Simulation summary

When Ca$_2$CdSeO$_6$ (space group R$\bar{3}$, #148) is calculated with HSE06, the computed band gap is 3.32 eV.
When Rb$_2$ThAu$_2$Te$_4$ (space group C2/m, #12) is calculated with MS0 (remark: doubtful: it relaxed to a cell whose proportions differ from the given one's by over 8%), the computed band gap is 0.92 eV.
We ran r²SCAN+D3(BJ) on InBr$_2$Cl (space group C2, #5) and found that its computed band gap is 3.25 eV.
We ran DD-r²SCANH on Li2PbGeS4 (space group I-42m) (+1.2% uniaxial strain along [001]) and found that its computed band gap is 3.44 eV. As measured, unstrained Li2PbGeS4 (tetragonal, I-42m) has a band gap of 2.41 eV.
We ran rVV10 on PoTeSe4 (space group P2/m) and found that its computed band gap is 0.00 eV.
We ran WC on MgGeSe$_2$ (space group P$\bar{3}$m1, #164) and found that its computed band gap is 0.77 eV.
We ran LDA on Cd$_3$InAlS$_6$ (space group R3m, #160) (on the lattice of Zn3InAlS6) (remark: doubtful: the gap is so narrow that the bands may be crossed or inverted) and found that its computed band gap is 0.08 eV.
We ran HISS on Fr2Na3I2Cl3 (space group Cm) and found that its computed band gap is 4.95 eV.
When NbZr$_2$C (space group Cmcm, #63) (+3% biaxial strain in the (010) plane) is calculated with PBEsol, the computed band gap is 0.00 eV.
When BeCd$_2$ZnTe$_4$ (space group R3m, #160) (+3% biaxial strain in the (0001) plane, other dimensions held) is calculated with r2SCAN, the computed band gap is 1.37 eV.
When SrPtNi (space group Imma, #74) is calculated with vdW-DF3-opt1, the computed band gap is 0.00 eV.
We ran PBEsol on fluorite-type PtSn2 (space group Fm-3m) (+1.2% biaxial strain in the (110) plane) and found that its computed band gap is 0.00 eV.
When CdZn$_3$O$_4$ (space group P$\bar{4}$m2, #115) is calculated with B3LYP, the computed band gap is 2.18 eV. When CdZn3O4 (alloy, P63mc) is measured, the band gap is 2.46 eV (film, near-band-edge luminescence).
When ScGaAl$_2$N$_4$ (space group Cmmm, #65) (at 4 GPa) is calculated with AM05, the computed band gap is 2.07 eV.
When Na$_2$PdC$_2$ (space group P$\bar{3}$m1, #164) (-3.6% uniaxial strain along [0001], other dimensions held) is calculated with HSE12s, the computed band gap is 1.49 eV. Experimentally, unstrained Na2PdC2 (P-3m1) has a smallest direct gap of 2.09 eV (powder, diffuse reflectance).
When AuAlS$_2$ (space group C2/c, #15) (+1.5% biaxial strain in the (001) plane, other dimensions held) is calculated with TASK, the computed band gap is 1.96 eV.
We ran HSE06+D3(BJ) on N$_2$Se$_3$O$_2$ (space group C2/c, #15) and found that its computed band gap is 1.21 eV.
We ran HSE06 on CsBaBr$_3$ (space group R$\bar{3}$c, #167) (on the lattice of CsPbBr3) and found that its computed band gap is 5.76 eV.
We ran HSE06 on Sn$_5$C$_2$Si$_3$ (space group R3m, #160) and found that its computed band gap is 0.00 eV.
When CsRbMg$_2$As$_2$ (space group P4mm, #99) (on the lattice of CsRbMg2P2) is calculated with DD-RSH-CAM, the computed band gap is 2.21 eV.
When HfZrTi$_2$Si$_4$ (space group Pm, #6) is calculated with r2SCAN, the computed band gap is 0.00 eV.
We ran M06 on LaH$_2$Br (space group R$\bar{3}$m, #166) and found that its computed band gap is 4.17 eV.
We ran HSE06 on Heusler NbCo$_2$Al (space group Fm$\bar{3}$m, #225) (+4.5% shear strain between [001] and [110]) and found that its computed band gap is 0.00 eV.
When wurtzite-derived Zn$_2$SbN$_3$ (space group Cmc2$_1$, #36) is calculated with M08-HX, the computed band gap is 4.55 eV. Experimentally, Zn2SbN3 (alloy, P63mc) has a band gap of 1.55 eV (film, 4.25 K, near-band-edge photoluminescence).
When Li$_3$NbO$_4$ (space group I4/mmm, #139) is calculated with optB88-vdW, the computed band gap is 1.10 eV.
When Rb$_4$H$_4$TeS$_3$ (space group P1, #1) (on the lattice of K4H4TeS3) is calculated with optB86b-vdW, the computed band gap is 1.16 eV.
When Si$_3$C (space group P$\bar{4}$m2, #115) is calculated with GFN1-xTB (tight binding), the computed band gap is 0.00 eV.
When ferroelectric LiNbO3 (space group R3c) (at 6 GPa) is calculated with HSE06, the computed band gap is 5.17 eV. When LiNbO3 (R3c) at ambient pressure is measured, the optical gap is 3.72 eV (single crystal, nominally pure, congruent composition (Li-deficient), optical transmission edge).
We ran HSE06 on PbTiO$_3$ (space group Imma, #74) (on the lattice of PbHfO3) and found that its computed band gap is 2.92 eV.
When CaPd$_2$As$_3$P (space group Imm2, #44) is calculated with HSE06, the computed band gap is 0.00 eV.
We ran MS0 on CsRbIn$_2$Br$_6$ (space group Cm, #8) and found that its computed band gap is 3.12 eV.
We ran GLLB-SC on CoIr$_3$Sb$_4$Te$_4$ (space group R3, #146) (+2.4% biaxial strain in the (0001) plane) and found that its computed band gap is 0.59 eV.